Simulation summary

According to DD-PBE0, YScN2 (C2/m) has a theoretical largest spacing between adjacent energy levels near the Fermi level of 0.717 eV and a theoretical electronic gap between occupied and empty levels of 0.717 eV. At the optB88-vdW level, a neutral S vacancy defect (v_S) (next to 2 Hf and 1 Zr) in Hf2Zr2SnS10 (P-1) (30-site supercell) shows a theoretical largest spacing between adjacent energy levels near the Fermi level of 0.439 eV and a theoretical electronic gap between occupied and empty levels of 0.033 eV. At the r2SCANh level, Pb5Sn2Se7 (Immm) shows a theoretical largest spacing between adjacent energy levels near the Fermi level of 0.518 eV and a theoretical electronic gap between occupied and empty levels of 0.518 eV. At the r2SCAN+rVV10 level, an As dopant on a Te site (As_Te) in Rb2ZnTe2 (Ibam) (1 in every 12 substituted) shows a theoretical largest spacing between adjacent energy levels near the Fermi level of 1.493 eV and a theoretical electronic gap between occupied and empty levels of 0.729 eV. According to r2SCAN, an As dopant on a Se site (As_Se) (6-fold site) in ScAgSe2 (R3m) (1 in every 14 substituted) has a theoretical largest spacing between adjacent energy levels near the Fermi level of 1.019 eV and a theoretical electronic gap between occupied and empty levels of 0.000 eV. At the r2SCAN+D3(BJ) level, Cd substituting for Mg in MgGa2Te4 (I-4) (1 in 5) shows a theoretical largest spacing between adjacent energy levels near the Fermi level of 1.758 eV and a theoretical electronic gap between occupied and empty levels of 1.758 eV. At the HSE06 level, a Bi dopant on a Ge site (Bi_Ge) in CdSnGeO4 (Pmc21) (1 in every 4 substituted) shows a theoretical largest spacing between adjacent energy levels near the Fermi level of 1.077 eV and a theoretical electronic gap between occupied and empty levels of 0.000 eV. Measurements on CeRu4P12 (Im-3) find a band gap of 0.09 eV (filled skutterudite, resistivity). According to ωB97X, CeRu4P12 (Im-3) has a theoretical largest spacing between adjacent energy levels near the Fermi level of 4.536 eV and a theoretical electronic gap between occupied and empty levels of 4.536 eV. At the LDA level, an In dopant on a Cd site (In_Cd) (site 2 of 3) in Cd3Zn4Te7 (P1) (1 in every 6 substituted) shows a theoretical largest spacing between adjacent energy levels near the Fermi level of 0.536 eV and a theoretical electronic gap between occupied and empty levels of 0.000 eV. Experimentally, undoped In2S3 (β, I41/amd) has a band gap of 2.0 eV. At the r2SCAN level, an I dopant on a S site (I_S) in In2S3 (R-3c) (1 in every 18 substituted) shows a theoretical largest spacing between adjacent energy levels near the Fermi level of 0.714 eV and a theoretical electronic gap between occupied and empty levels of 0.000 eV. According to mBEEF, a neutral Cl vacancy defect (v_Cl) in CsZnInCl6 (P312) (27-site supercell) has a theoretical largest spacing between adjacent energy levels near the Fermi level of 2.141 eV and a theoretical electronic gap between occupied and empty levels of 0.886 eV. According to DD-RSH-CAM, a neutral Se-on-Ag antisite (Se_Ag) (site 2 of 2) in Rb2Ag2ZrSe2Te2 (C2) (36-site supercell) has a theoretical largest spacing between adjacent energy levels near the Fermi level of 1.454 eV, a total spin magnetic moment of the cell of 1 Bohr magnetons and a maximum spin magnetic moment on a single atom of 0.177 Bohr magnetons. At the HSE06 level, Cl substituting for F (site 1 of 3) in ZnInF5 (C2/c) (1 in 20) shows a theoretical largest spacing between adjacent energy levels near the Fermi level of 5.061 eV and a theoretical electronic gap between occupied and empty levels of 5.061 eV. At the r2SCAN level, RbCaBrI2 (P21/m) shows a theoretical largest spacing between adjacent energy levels near the Fermi level of 4.258 eV and a theoretical electronic gap between occupied and empty levels of 4.258 eV. At the HSEsol level, a N dopant on an O site (N_O) (site 2 of 3) in CaMg3O4 (Pmmm) (1 in every 16 substituted) shows a theoretical largest spacing between adjacent energy levels near the Fermi level of 2.809 eV, a theoretical electronic gap between occupied and empty levels of 2.268 eV, a total spin magnetic moment of the cell of 1 Bohr magnetons and a maximum spin magnetic moment on a single atom of 0.701 Bohr magnetons. According to HSE06, a Ni dopant on an Al site (Ni_Al) in β-Al2TiO5 (Cmcm) (Ni doping level: 8.33%) (remark: doubtful: the cell isn't fully relaxed) has a theoretical largest spacing between adjacent energy levels near the Fermi level of 2.647 eV, a theoretical electronic gap between occupied and empty levels of 2.647 eV, a total spin magnetic moment of the cell of 3 Bohr magnetons and a maximum spin magnetic moment on a single atom of 2.137 Bohr magnetons. Measurements on Cd0.8Zn0.2Te (alloy, F-43m) find an optical gap of 1.57 eV (300 K, transmission cut-on energy, optical transmission). According to GW (G0W0@r2SCAN), ordered Cd0.8Zn0.2Te (Cm) has a theoretical largest spacing between adjacent energy levels near the Fermi level of 1.552 eV and a theoretical electronic gap between occupied and empty levels of 1.552 eV. When undoped Sr2SnO4 (Cmce) is measured, the optical gap is 4.6 eV (roughly, at an unstated temperature, by optical absorption). At the r2SCAN level, a H dopant on an O site (H_O) (site 3 of 3) in Sr2SnO4 (P42/ncm) (1 in every 16 substituted) shows a theoretical largest spacing between adjacent energy levels near the Fermi level of 3.012 eV and a theoretical electronic gap between occupied and empty levels of 0.000 eV. Measurements on undoped WO3 (P21/c) find a band gap of 2.7 eV (indirect). At the HSE06 level, a Mg dopant on a W site (Mg_W) in WO3 (P-421m) (1 in every 8 substituted) (remark: doubtful: the moment doesn't fit the electron count, so bands are partly filled on this k-mesh) shows a theoretical largest spacing between adjacent energy levels near the Fermi level of 1.402 eV, a theoretical electronic gap between occupied and empty levels of 0.000 eV, a total spin magnetic moment of the cell of 1.002 Bohr magnetons and a maximum spin magnetic moment on a single atom of 1.223 Bohr magnetons. At the HSE06 level, a Cu dopant on an In site (Cu_In) in wolframite-type InVO4 (P2/c) (1 in every 4 substituted) shows a theoretical largest spacing between adjacent energy levels near the Fermi level of 1.595 eV, a theoretical electronic gap between occupied and empty levels of 1.595 eV, a total spin magnetic moment of the cell of 2 Bohr magnetons and a maximum spin magnetic moment on a single atom of 1.021 Bohr magnetons. According to PBEsol, a neutral Te vacancy defect (v_Te) (site 1 of 4) in MgBeCd2Te4 (Cm) (48-site supercell) (remark: doubtful: it relaxed to a cell whose proportions differ from the given one's by over 8%) has a theoretical largest spacing between adjacent energy levels near the Fermi level of 1.441 eV and a theoretical electronic gap between occupied and empty levels of 1.441 eV. As measured, ZnO2 (Pa-3) has a band gap of 4.5 eV (nanostructure, optical measurement). At the DD-r2SCANH level, a Pb dopant on a Zn site (Pb_Zn) in ZnO2 (Pa-3) (1 in every 16 substituted) shows a theoretical largest spacing between adjacent energy levels near the Fermi level of 5.138 eV and a theoretical electronic gap between occupied and empty levels of 5.138 eV. According to HSEsol, YAgSSe (P21) has a theoretical largest spacing between adjacent energy levels near the Fermi level of 1.853 eV and a theoretical electronic gap between occupied and empty levels of 1.853 eV. At the M11 level, MgCuVO4 (Cmcm) shows a theoretical largest spacing between adjacent energy levels near the Fermi level of 8.537 eV and a theoretical electronic gap between occupied and empty levels of 8.537 eV. At the HSE12 level, CdCN2 (R-3m) shows a theoretical largest spacing between adjacent energy levels near the Fermi level of 4.117 eV and a theoretical electronic gap between occupied and empty levels of 4.117 eV. In experiments on undoped AgAlO2 (β, cristobalite type), the band gap is 2.95 eV. According to HSE06, a Te dopant on an Al site (Te_Al) in AgAlO2 (P63/mmc) (1 in every 8 substituted) has a theoretical largest spacing between adjacent energy levels near the Fermi level of 1.171 eV and a theoretical electronic gap between occupied and empty levels of 0.000 eV. According to HSE06, an Au dopant on a Pt site (Au_Pt) (site 2 of 5) in Ti5Pt5Ge3Si2 (R3m) (Au doping level: 6.67%) (remark: doubtful: the moment doesn't fit the electron count, so bands are partly filled on this k-mesh) has a theoretical largest spacing between adjacent energy levels near the Fermi level of 1.342 eV, a theoretical electronic gap between occupied and empty levels of 0.000 eV, a total spin magnetic moment of the cell of 0.500 Bohr magnetons and a maximum spin magnetic moment on a single atom of 0.206 Bohr magnetons. According to DD-RSH-CAM, Ag substituting for Li in LiH2AsOF6 (Imma) (1 in 4) has a theoretical largest spacing between adjacent energy levels near the Fermi level of 9.779 eV and a theoretical electronic gap between occupied and empty levels of 9.779 eV. At the LDA level, Ga4AlP3As2 (Cm) shows a theoretical largest spacing between adjacent energy levels near the Fermi level of 1.218 eV and a theoretical electronic gap between occupied and empty levels of 1.218 eV. According to HSE06, an As dopant on an O site (As_O) (site 1 of 3) in Ca2Al2O5 (Ima2) (As doping level: 5%) has a theoretical largest spacing between adjacent energy levels near the Fermi level of 2.499 eV, a theoretical electronic gap between occupied and empty levels of 1.567 eV, a total spin magnetic moment of the cell of 1 Bohr magnetons and a maximum spin magnetic moment on a single atom of 0.414 Bohr magnetons. At the HSE06 level, As substituting for O in ScAl2CNO (R-3m) (1 in 8) shows a theoretical largest spacing between adjacent energy levels near the Fermi level of 0.893 eV and a theoretical electronic gap between occupied and empty levels of 0.000 eV. Measurements on MgTi2O5 (Cmcm) find a band gap of 3.6 eV (298 K). According to PBE0, karrooite (MgTi2O5) has a theoretical largest spacing between adjacent energy levels near the Fermi level of 5.235 eV and a theoretical electronic gap between occupied and empty levels of 5.235 eV.